First-principles data

Compound & Space group & System & Method & Remark & Result & lab value \\
\hline
NaBa$_3$BiO$_6$ & R-3c & silver-for-sodium substitution (Ag$_\text{Na}$), 1 of 4 replaced & PBEsol & - & computed largest E$_g$ near the Fermi energy 1.407 eV; computed electronic gap between occupied and empty levels 1.407 eV & - \\
chalcopyrite ZnSiP2 & I-42d & - & DSH & - & computed largest E$_g$ near the Fermi energy 2.012 eV; computed electronic gap between occupied and empty levels 2.012 eV & band gap 2.17 eV (chalcopyrite) \\
orthorhombic CaTiO$_3$ & Pnma & molybdenum-for-titanium substitution (Mo$_\text{Ti}$), 12.5% Mo doping & PBEsol & - & computed largest E$_g$ near the Fermi energy 2.128 eV; computed electronic gap between occupied and empty levels 0.000 eV & undoped CaTiO3 (Pnma): band gap 3.6 eV (approximate) \\
Cu2CdSnTe4 & I-42m & Mn substituting for Cd, 1 in 4 & HSEsol & doubtful & computed largest E$_g$ near the Fermi energy 0.687 eV & - \\
Ga$_6$AlP$_7$ & R3m & - & HSE06 & - & computed largest E$_g$ near the Fermi energy 2.252 eV; computed electronic gap between occupied and empty levels 2.252 eV & - \\
MgCd$_2$S$_3$ & Immm & bromine-for-sulfur substitution (Br$_\text{S}$) (site 2 of 2), 1 of 15 replaced & r²SCAN & - & computed largest E$_g$ near the Fermi energy 1.283 eV; computed electronic gap between occupied and empty levels 0.000 eV & - \\
In$_4$Ga$_2$AlAs$_7$ & R3m & - & HSE06 & - & computed largest E$_g$ near the Fermi energy 0.528 eV; computed electronic gap between occupied and empty levels 0.528 eV & - \\
LiTaO$_3$ & Cmcm & molybdenum-for-tantalum substitution (Mo$_\text{Ta}$), 1 of 6 replaced & HSE06@PBE & doubtful & computed largest E$_g$ near the Fermi energy 2.962 eV & undoped LiTaO3 (near-stoichiometric ferroelectric LiTaO3, R3c): optical gap 4.7 eV (UV-visible-NIR absorption) \\